Simulation summary

| Formula | Symmetry | Case | measured | Theory | Remark | Result |
|---|---|---|---|---|---|---|
| hexagonal diamond Si | - | - | Si (Fd-3m): thermal conductivity = 150 W/(m K) (bulk), thermal conductivity = 1.57 W/(cm K) (rounded guide value) | PBEsol | - | lowest Γ-point phonon frequency excluding acoustic modes (imaginary reported as negative) 94.01 cm⁻¹; Tr(κ_L)/3 at room temperature 98.14 W/mK; κ_L perpendicular to c at room temperature 105.2 W/mK; κ_ph ∥ c at room temperature 83.93 W/mK; average lattice thermal conductivity of the isotopically pure crystal at room temperature 102.7 W/mK |
| B2NP | P-4m2 | -0.5% biaxial strain in the (001) plane | - | GFN1-xTB (tight binding) | - | hole conductivity effective mass (directional harmonic mean) 0.438 m₀; E_strain 0.691 meV per atom; direction-averaged in-plane stress σ_ip (positive for tension) -2.551 GPa |
| PtS | P42/mmc | at 10 GPa | PtS (P42/mmc) at ambient pressure: optical gap = 0.8 eV (298 K) | GW (G₀W₀@PBE) | - | calculated E_g^dir 0.701 eV |
| ZnSe (zinc selenide) | - | -0.8% uniaxial strain along [001] | - | r2SCAN | - | E_strain 0.240 meV per atom; axial stress under uniaxial loading (tensile positive) -0.422 GPa |
| ZrAl3 intermetallic | Pm-3m | on the lattice of ZrIr3 | - | PBEsol | without LO-TO splitting | highest Γ-point phonon frequency 389 cm⁻¹ |
| rock-salt ZrN | Fm-3m | - | bulk modulus = 216 GPa (single crystal, from measured single-crystal elastic constants) | LDA | - | bulk modulus 284 GPa |
| Ti4C3N | Pm-3m | - | - | PBEsol | - | longitudinal acoustic velocity (polycrystalline average) 10.38 km s⁻¹; transverse wave speed c_T in a polycrystalline solid 6.354 km s⁻¹; Debye temperature (elastic) 978.5 K |
| wurtzite AlN | P63mc | - | band gap = 6.2 eV (2H, direct) | PBE+D3 | - | calculated band gap 4.13 eV |
| In3P2Sb | I-4m2 | - | - | HSE06 | - | calculated band gap 0.69 eV |
| WTi3 intermetallic | P4/mmm | - | - | PBEsol | - | near-Fermi-level density of states (DOS, window half-width ≈ 0.2 eV) 1.756 states/eV per atom; average v_F 3.030 10⁵ m/s; directionally averaged bare plasma frequency 5.804 eV; intraband plasma energy for polarisation parallel to the basal plane 6.361 eV; bare c-axis plasma frequency ω_p,c 4.487 eV; direction-averaged resistivity scaling figure of merit (ρ_0λ) 5.309 10⁻¹⁶ Ω m² |
| ScInN2 | R3m | at 5 GPa | - | PBEsol | - | hole conductivity effective mass (directional harmonic mean) 0.957 m₀ |
| WGeC2 | P-4m2 | - | - | MACE-MPA-0 (machine-learned potential) | - | bulk modulus 206 GPa |